We ran r2SCAN+rVV10 on InCrFBr₂ (P4/mmm) and found that its electronic density of states near the Fermi level (within about 0.4 eV) is 0.142 states/eV per atom, its near-EF spin polarization is 98.44 % and its largest local spin magnetic moment μ_spin is 3.268 μB.
We ran r2SCAN+D4+SOC on a sheet of In3GaTe2Se2 (Pm) (2 layers) (remark: doubtful) and found that its valence band maximum below the vacuum level is 5.51 eV.
When Y₅ScAl₄(110) (P4/mmm) (10.1 Å thin film) is calculated with HSE12, the electronic density of states near the Fermi level (within about 0.2 eV) is 0.441 states/eV per atom.
When a neutral H interstitial in Y2Pt4Ge3Si (P-4m2) (30-atom cell, from the pure elements) is calculated with r2SCAN+D3(BJ)-ATM (remark: doubtful: it includes the strain energy of another functional's geometry), the E_f is 0.30 eV.
We ran PET-OMat-S (machine-learned potential) on ordered LaAs₀.₅Sb₀.₅ (P4/mmm) and found that its formation energy from the elements is -1.37 eV/atom.
When BaSI (C2/m) is calculated with PET-OMat-S (machine-learned potential) (remark: without LO-TO splitting), the highest optical phonon frequency at Γ is 476 cm^-1.
When HfZrVTe₆ (Cm) is calculated with rVV10, the ρ_calc is 6.708 g/cm³, the average nearest-neighbor distance is 2.850 Å, the unit cell dimension a is 15.05 Å, the b is 3.922 Å, the lattice parameter c is 9.575 Å and the conventional unit cell angle β is 107.9 degrees.
We ran r²SCAN on a cadmium dopant on an aluminum site (Cd_Al) (site 2 of 2) in VFe₄Al₃ (P4/mmm) (1 out of 12) (remark: doubtful) and found that its electronic density of states near the Fermi level (within about 0.4 eV) is 0.562 states/eV per atom, its total magnetic moment per cell is 7.95 μB and its largest local spin magnetic moment μ_spin is 2.567 μB.
We ran LDA on a slab model of the (001) surface of Mn₂Zn₅ (approximately 10 Å in thickness, {11-23}-oriented in the parent hexagonal frame, iron in place of the outermost manganese) and found that its electronic density of states near the Fermi level (within about 0.2 eV) is 0.676 states/eV per atom, its near-EF spin polarization is -39.48 % and its largest local spin magnetic moment μ_spin is 2.820 μB.
We ran PET-OMat-S (machine-learned potential) on Hf₅MoSi₄ (P4/m) and found that its formation energy from the elements is -0.78 eV/atom.
We ran r2SCAN+rVV10 on modified spinel Zn₂SiO₄ (remark: doubtful: it includes the strain energy of another functional's geometry) and found that its formation energy from the elements is -2.23 eV/atom. In experiments on Zn2SiO4 (R-3), the formation enthalpy is -1643 kJ/mol (298 K, Kubaschewski's thermochemical tables).
We ran PBEsol on In₃SbTe₂(10-10) (P-3m1) (14.9 Å thin film) and found that its electronic density of states near the Fermi level (within about 0.2 eV) is 0.369 states/eV per atom.